PET-OMAD, harmonic, on a structure that the potential relaxed and DFT didn't predicts that orthorhombic palladium diselenide (remark: without LO-TO splitting) has a top zone-centre optical mode of 191 cm⁻¹. As measured, PdSe2 (Pbca) has a highest zone-centre phonon of 271.5 cm⁻¹ (orthorhombic puckered pentagonal layered, 300 K, Raman). vdW-DF-cx gives 1T-vanadium diselenide (remark: without LO-TO splitting) a top zone-centre optical mode of 354 cm⁻¹. revTPSS gives manganese bismuth telluride (Bi2MnTe4) in R-3m (remark: without LO-TO splitting) a top zone-centre optical mode of 151 cm⁻¹. vdW-DF-cx gives platinum diselenide (PtSe2) in P-3m1 (remark: without LO-TO splitting) a top zone-centre optical mode of 215 cm⁻¹. HSE06+D3 gives rock-salt sodium chloride in Fm-3m (remark: without LO-TO splitting) a top zone-centre optical mode of 188 cm⁻¹. Experiment gives NaCl (Fm-3m) a highest zone-centre phonon of 164 cm⁻¹ (film, far-infrared transmission). PET-OMAD, harmonic, on a structure that the potential relaxed and DFT didn't predicts that rock-salt lead telluride (remark: without LO-TO splitting) has a top zone-centre optical mode of 43 cm⁻¹. When it is measured, the highest zone-centre phonon is 31.46 cm⁻¹ (rocksalt, 296 K, inelastic neutron scattering). DFT (r2SCAN) predicts that fluorite-type strontium chloride in Fm-3m (remark: without LO-TO splitting) has a top zone-centre optical mode of 183 cm⁻¹. PET-OMat, harmonic, on a structure that the potential relaxed and DFT didn't predicts that α-chromia (remark: without LO-TO splitting) has a top zone-centre optical mode of 636 cm⁻¹. PBE+D3 gives skutterudite cobalt triarsenide (remark: without LO-TO splitting) a top zone-centre optical mode of 328 cm⁻¹. PBE+D3 predicts that Ca(OH)2 in P-3m1 (remark: without LO-TO splitting) has a top zone-centre optical mode of 3696 cm⁻¹. In the lab, it shows a highest zone-centre phonon of 3620 cm⁻¹ (Raman spectroscopy). optB88-vdW gives wurtzite zinc oxide in P63mc (remark: without LO-TO splitting) a top zone-centre optical mode of 521 cm⁻¹. Experiment gives it a highest zone-centre phonon of 551.7 cm⁻¹ (single crystal, 10 K, inelastic neutron scattering). BEEF-vdW predicts that cubic perovskite potassium tantalate (remark: without LO-TO splitting) has a top zone-centre optical mode of 496 cm⁻¹. In the lab, it shows a highest zone-centre phonon of 546 cm⁻¹ (single crystal, 300 K, hyper-Raman scattering). PET-OMAD, harmonic, on a structure that the potential relaxed and DFT didn't predicts that hcp Mg in P63/mmc (remark: without LO-TO splitting) has a top zone-centre optical mode of 251 cm⁻¹. In experiments on it, the highest zone-centre phonon is 7.23 THz (hcp, 290 K, Γ3+ mode, from force-constant fit to measured phonon data). hybrid DFT (HSE06) predicts that rock-salt TmTe in Fm-3m (4f electrons in the valence) (remark: without LO-TO splitting) has a top zone-centre optical mode of 101 cm⁻¹. Measurements on it find a zone-centre TO phonon of 115 cm⁻¹ (IR reflectivity). DFT (r2SCAN) gives naquite (iron monosilicide) (remark: without LO-TO splitting) a top zone-centre optical mode of 457 cm⁻¹. Measurements on it find a highest zone-centre phonon of 436 cm⁻¹ (cubic B20, Raman scattering). revPBE+D3 gives rock-salt RbCl in Fm-3m (remark: without LO-TO splitting) a top zone-centre optical mode of 109 cm⁻¹. Experiment gives RbCl (Fm-3m) a highest zone-centre phonon of 118 cm⁻¹ (film, far-infrared transmission). PBE0 predicts that tetragonal BiOCl in P4/nmm (remark: without LO-TO splitting) has a top zone-centre optical mode of 508 cm⁻¹. B3LYP gives rock-salt europium telluride in Fm-3m (remark: without LO-TO splitting) a top zone-centre optical mode of 92 cm⁻¹. Experiment gives EuTe (Fm-3m) a highest zone-centre phonon of 110 cm⁻¹ (at 5 K, by far-infrared transmission, on a film). LAK predicts that perovskite YTiO3 in Pnma (remark: without LO-TO splitting) has a top zone-centre optical mode of 611 cm⁻¹. Experimentally, YTiO3 (Pnma) has a highest zone-centre phonon of 650 cm⁻¹ (single crystal, 80 K, polarized Raman scattering). PBE0 predicts that spinel zinc ferrite in Fd-3m (remark: without LO-TO splitting) has a top zone-centre optical mode of 681 cm⁻¹. Experiment gives it a highest zone-centre phonon of 647 cm⁻¹ (spinel, 300 K, Raman spectroscopy). RPBE gives rock-salt KBr in Fm-3m (remark: without LO-TO splitting) a top zone-centre optical mode of 83 cm⁻¹. When KBr (Fm-3m) is measured, the highest zone-centre phonon is 115 cm⁻¹ (film, far-infrared transmission). BEEF-vdW predicts that xenotime yttrium phosphate in I41/amd (remark: without LO-TO splitting) has a top zone-centre optical mode of 1007 cm⁻¹. When YPO4 (I41/amd) is measured, the highest zone-centre phonon is 1058 cm⁻¹ (Raman). r2SCAN+D4 predicts that spinel zinc gallate in Fd-3m (remark: without LO-TO splitting) has a top zone-centre optical mode of 717 cm⁻¹. In the lab, it shows a highest zone-centre phonon of 706 cm⁻¹ (powder, Raman). vdW-DF2 gives griceite (lithium fluoride) (remark: without LO-TO splitting) a top zone-centre optical mode of 266 cm⁻¹. Experimentally, it has a highest zone-centre phonon of 305.2 cm⁻¹.